We ran HSE06@PBE on Al2GaN3 (Cm) (+0.75% biaxial strain parallel to (010)) and found that its calculated bandgap energy is 4.64 eV. In the lab, Al2GaN3 (alloy, P63mc) shows a band gap of 4.87 eV (film, optical transmittance and reflectance).